DFT results

compound  space group  case  theory  remark  result  experimental value
LiSbS$_{2}$  P2$_{1}$/m  -  PET-OMat-S (machine-learned potential)  -  formation energy per atom -0.7 eV atom⁻¹  -
SrSnS$_{3}$  Pnma  tin-site indium, 1 out of 8  PBE  doubtful  total spin moment m$_{s}$ of the cell 0.189 μB; maximum local spin moment 0.055 μB  -
Bi$_{4}$Se$_{4}$IBr$_{3}$  Pm  -  MS2  doubtful: it relaxed to a cell whose proportions differ from the given one's by over 8%  BiSeI–BiSeBr mixing energy (Pnma endmembers as reference) 2.646 meV per atom  -
AgTaS$_{3}$  Cmcm  -  r2SCAN  -  unit-cell edge length a 3.387 Å; lattice parameter b 14.14 Å; unit cell dimension c 7.781 Å; mass density 6.864 g/cm3; average nearest-neighbour interatomic distance 2.493 Å; min. internuclear distance 2.436 Å  a = 3.376, b = 14.061, c = 7.749 Å (diffraction, on the paper's own axes); AgTaS3 (phase not stated): density 6.82 g/cm³ (orthorhombic, layered)
LuGaAl$_{2}$O$_{6}$  R3  gallium-site cadmium, 1 out of 4  PBE  -  calculated maximum gap around the Fermi energy 3.390 eV; calculated HOMO-LUMO gap 0.000 eV  -
MnP(100) surface  Pnma  10.4 Å thick  LDA  doubtful  WF 5.1 eV  -
BaSi$_{2}$  P6/mmm  silicon-site germanium, 1 out of 24  PBEsol  -  average distance from the dopant site to its 3 nearest neighbors 2.456 Å  -
MgZrO3  R3c  (11-20) surface, 5.3 Å film  PBE  -  calculated E$_{g}$ 4.1 eV  -
InGaC3N6  R3c  -  PET-MAD-S 1.6 (machine-learned potential)  -  transverse sound velocity v$_{t}$ of the polycrystalline aggregate 3.016 km s⁻¹; Debye temperature from elastic wave velocities 433.1 K  -
Pb$_{2}$Si$_{4}$C$_{3}$Ge$_{3}$  Cm  -  r2SCAN  -  formation energy per atom 0.4 eV atom⁻¹  -
delta′-NbN  P63/mmc  (10-10) surface, 7.6 Å film  LDA  -  N(E) within ~0.2 eV of E$_{F}$ 0.471 states/eV per atom  -
PtNiSi$_{2}$(010) surface  Pmc2$_{1}$  5.8 Å thick  PBE  doubtful: it includes the strain energy of another functional's geometry  surface energy per unit area 1.9 J/m^2  -
tetragonal BaFe$_{2}$As$_{2}$  I4/mmm  -  r2SCAN+rVV10  -  formation energy per atom -0.5 eV atom⁻¹  -
Li$_{2}$Mg(100) surface  Cmcm  12.2 Å thick  PBE  -  WF 3.4 eV  -
NbTe$_{4}$  P4/mcc  -  r2SCAN  -  bulk modulus 39 GPa  -
orthorhombic TiNiSi  -  silicon-site aluminum, 1 out of 8  MACE-MPA-0 (machine-learned potential)  -  ΔE$_{sub}$ 1.4 eV  -
InGaSSe  R3m  -  HSE06  -  calculated smallest valence-to-conduction band gap at the same k-point 1.254 eV  -
In$_{3}$Ga$_{2}$Al$_{3}$P$_{7}$N  Cm  -  vdW-DF  -  atomic volume 22 Å^3/atom  -
Y2Sc2AlIn3N8  P2  -  LDA  doubtful: it includes the strain energy of another functional's geometry  Y$_{2}$Sc$_{3}$In$_{3}$N$_{8}$–Y$_{2}$Al$_{3}$In$_{3}$N$_{8}$ mixing energy (Cmm2 endmembers as reference) 56.53 meV per atom  -
LiSbTe$_{2}$(100) surface  P$\bar{4}$2$_{1}$m  3.7 Å thick  rev-vdW-DF2  -  calculated E$_{g}$ 0.0 eV  -
Ti6Ir7Al16  Fm-3m  Sn substituting for Al (9-fold site), 1 in 16  LDA  -  N(E) within ~0.4 eV of E$_{F}$ 0.438 states/eV per atom  -
t-HfO$_{2}$  -  hafnium-site copper, 1 out of 8  PBE  -  total spin moment m$_{s}$ of the cell 3 μB; maximum local spin moment 0.960 μB  -
RuNi  R$\bar{3}$m  nickel-site aluminum, 1 out of 16  PBE  -  N(E) within ~0.4 eV of E$_{F}$ 1.429 states/eV per atom  -
HfSnS$_{2}$Se$_{2}$  C2/m  -  PBE+D3(BJ)  -  N(E) within ~0.2 eV of E$_{F}$ 0.168 states/eV per atom  -